Calculated properties

At the HSE level, a neutral magnesium-on-hafnium antisite defect (Mg_Hf) in rhombohedral MgHfO3 in R-3 (70-atom supercell) shows a calculated widest gap near the Fermi level of 5.613 eV, a calculated gap between filled and empty levels of 0.410 eV, a net spin moment of the cell of 2 μB and a largest spin moment on one atom of 0.513 μB. At the r²SCAN level, Ag2Zn5Al in I4/mmm shows a density of states within about 0.4 eV of the Fermi level of 0.276 states/eV per atom. At the DFT-LDA level, monoclinic Na2HOBr in P2_1/m shows a calculated smallest direct gap of 3.243 eV. At the PET-OMat-S (machine-learned potential) level, tetragonal Ni2InBi3 in P4_2/mcm shows a bulk modulus of 75 GPa. According to HSE, monoclinic KCNSe(010) surface in P2_1/c (7.5 Å thick film) has a calculated smallest direct gap of 4.657 eV. According to HSE, orthorhombic Mg3SSe2(100) surface in Immm (3.8 Å thick film) has an ionization energy of 6.15 eV. According to rev-vdW-DF2, an atomically thin sheet of β-H2CoO2 (1 monolayer) has a net moment of 0.60 μB/atom. At the r²SCAN level, the (100) surface of Bi2O2S in Pnnm (7.6 Å film) shows an ionization energy of 5.09 eV. At the HSE level, hexagonal TiSiO4 in P6_3mc shows a calculated band gap of 5.93 eV. According to GGA-PBEsol, cubic Sr4Po3S in Pm-3m has a transverse speed of sound in a polycrystal of 1.913 km/s and an elastic Debye temperature of 191.6 K. According to PBEsol+DMFT, a titanium-for-cobalt substitution (Ti_Co) in epsilon-CoSi (1/16 substitution) has a largest lasting moment of a d shell in the paramagnet of 0.335 μB and a largest instantaneous moment of a d shell of 1.663 μB. At the r2SCANh level, monoclinic ordered InP0.25As0.375Sb0.375 in Cm shows a calculated gap between filled and empty levels of 0.163 eV. According to PET-OMat-S (machine-learned potential), Ga2Al3As3Sb2 in Imm2 has a volume of 26.2 Å³/atom. At the r²SCAN level, rhombohedral Y4Zn3Ga in R-3m shows a density of states within about 0.4 eV of the Fermi level of 0.704 states/eV per atom. According to GGA-PBEsol, orthorhombic perovskite LaVO3(100) surface (11.0 Å thick film) (remark: not the ground state) has a density of states within about 0.2 eV of the Fermi level of 0.534 states/eV per atom, a spin polarisation near the Fermi level of 97.16 % and a largest spin moment on one atom of 1.479 μB. At the PET-OMAD-S (machine-learned potential) level, a lithium-for-gold substitution (Li_Au) in trigonal Au3Ag7Zn in P3 (1/9 substitution) shows a substitution energy of -0.56 eV. At the r2SCAN+SOC level, the (110) surface of Y4ZnAl3 in P4/mmm (12.4 Å film) shows a work function of 3.53 eV. According to DFT-LDA, a nitrogen-for-carbon substitution (N_C) (next to 2 Ge and 2 Sn) in monoclinic ordered Sn0.5Ge2.5C in Cm (1/8 substitution) has a density of states within about 0.4 eV of the Fermi level of 0.138 states/eV per atom. According to r²SCAN, a neutral germanium-on-nickel antisite defect (Ge_Ni) (site 4 of 5) in tetragonal VNi14Ge in P4/mmm (32-atom supercell) (remark: doubtful) has a mean outward shift of the defect site's first shell of neighbours of 0.025 Å and a largest shift of a host atom of 0.153 Å. At the optB88-vdW level, tetragonal Nb3Au(110) surface in P4/mmm (11.9 Å thick film) shows a work function of 4.15 eV. Measurements on undoped Li3TaO4 (C2/c) find a smallest direct gap of 4.85 eV (diffuse reflectance). According to B1WC, Se substituting for O (site 4 of 4) in β-Li3TaO4 in C2/c (1 in 16) has a calculated widest gap near the Fermi level of 3.774 eV and a calculated gap between filled and empty levels of 3.774 eV. According to SevenNet-l3i5 (machine-learned potential), tetragonal Hf2Ta2NbC5(001) surface in I4/mmm (11.2 Å thick film) has a surface energy of 1.95 J/m2. At the HSEsol level, orthorhombic BaCaZnAs2(110) surface in Cmc2_1 (12.5 Å thick film) (remark: doubtful: it includes the strain energy of another functional's geometry) shows a surface energy of 0.94 J/m2. According to MACE-MPA-0 (machine-learned potential), Pd4Cd2Ag3 in Immm has a shear modulus (Hill average) of 36.72 GPa, a Young's modulus (Hill average) of 98.50 GPa, a highest zone-centre vibration of the computed cell of 159.2 cm⁻¹, an energy of mixing from Pd4Ag5 and Pd4Cd5 in the I4/mmm structure of -35.19 meV/atom, a Poisson's ratio (Hill average) of 0.341 and a longitudinal speed of sound in a polycrystal of 3.818 km/s.